2H-SiC, point defect Sb_{C}, on 1 of 24 sublattice sites by r2SCAN -> lattice constant a 3.116 Å, lattice constant c 5.137 Å, mean distance from the doped site to its 4 nearest neighbours 2.341 Å, change in volume per atom 4.538 %
InAl2P2As (P3m1, #156), (11-20)-oriented surface, 8.0 Å thick film by PBEsol -> computed smallest direct gap 1.388 eV
PbSnSSe (R3m, #160) by PBE (remark: doubtful: the gap is so narrow that the bands may be crossed or inverted) -> computed smallest direct gap 0.137 eV
Nb2AsP (Imm2), (010) surface, 8.5 Å film by WC -> density of states within about 0.2 eV of the Fermi level 0.728 states/eV per atom
Mg2SeTe (Pmn21), neutral Se-on-Te antisite, 32-atom cell, from the pure elements by revTPSS (remark: doubtful: it includes the strain energy of another functional's geometry) -> formation energy -0.9 eV
SnO2 (P3_221, #154), (0001)-oriented surface, 14.6 Å thick film by r2SCAN -> mean distance to the nearest neighbour 1.939 Å, distance between the film's outermost nuclei 12.21 Å, shortest distance between two atoms 1.915 Å
K2PtCl4 (P4/mmm, #123), point defect v_{Cl}^{0}, calculated in a cell of 28 atoms by PBEsol -> computed widest gap near the Fermi level 0.755 eV, computed gap between filled and empty levels 0.755 eV
δ-NbNi3, (100)-oriented surface, 6.3 Å thick film by r2SCAN -> density of states within about 0.2 eV of the Fermi level 0.466 states/eV per atom
Sn2F3I (Cmcm, #63) by PBEsol -> volume 22 Å³/atom; vs experimental value: volume = 22.97 Å³/atom (diffraction)
Pd, (001)-oriented surface, 9.7 Å thick film by PET-OMat-S (machine-learned potential) -> surface energy 1.5 J/m2; vs experimental value: Pd (fcc, Fm-3m): mean surface energy = 2.1 J/m²
NaNbO3 (R3c), (11-20) surface, 5.5 Å film by PBE0@PBE -> electron affinity 1.4 eV
RuAl, (110) film, about 11 Å thick, with Ti for the outermost Al by PBEsol -> density of states within about 0.2 eV of the Fermi level 0.712 states/eV per atom
TaMoS3Te (P3m1, #156), point defect Bi_{Ta}, on 1 of 4 sublattice sites by PBE+D3(BJ) -> density of states within about 0.4 eV of the Fermi level 0.231 states/eV per atom
CoCuSi2 (Pmc21), (010) surface, 17.3 Å film by LDA (remark: doubtful: it includes the strain energy of another functional's geometry) -> surface energy 2.2 J/m2
ordered Cd0.5Mg0.5Al1.5Ga0.5O4 (R3m, #160) by PBEsol -> computed band gap 3.1 eV
BaAu5 (P6/mmm, #191), point defect C_{i}^{0}, calculated in a cell of 36 atoms by LDA -> density of states within about 0.4 eV of the Fermi level 0.371 states/eV per atom
Ta (Im-3m, #229), (110)-oriented surface, 11.6 Å thick film by RPBE -> density of states within about 0.2 eV of the Fermi level 1.304 states/eV per atom
AgCuAl (C2/m, #12) by PET-OMat-S (machine-learned potential) -> bulk modulus 103 GPa
ordered SnSi1.5Ge1.5C (R3m, #160) by SevenNet-l3i5 (machine-learned potential) (remark: doubtful: it relaxed to a cell whose proportions differ from the given one's by over 8%) -> shear modulus (Hill average) 21.43 GPa, Young's modulus (Hill average) 59.24 GPa, elastic constant C11 98.90 GPa, elastic constant C12 57.85 GPa, elastic constant C13 82.10 GPa, elastic constant C33 163.5 GPa
chalcopyrite MgGeP2, (110)-oriented surface, 4.1 Å thick film by PBEsol -> ionization energy 5.6 eV
4Hb-TaSe2, two-dimensional structure, 2-layer-thick film by PBE+D3(BJ) -> mean distance to the nearest neighbour 2.596 Å, height between the outermost atoms 9.490 Å, mean spacing of the layers 6.138 Å
GeSc2Se2Te2 (Imm2, #44), (010)-oriented surface, 14.2 Å thick film by PBE (remark: doubtful: it includes the strain energy of another functional's geometry) -> surface energy 0.2 J/m2
TiMoC (P3m1, #156), (11-20)-oriented surface, 6.0 Å thick film by LDA -> density of states within about 0.2 eV of the Fermi level 0.896 states/eV per atom
ordered Ga0.4Al0.6As (Cm, #8) by PBEsol (remark: doubtful: it relaxed to a cell whose proportions differ from the given one's by over 8%) -> volume 23 Å³/atom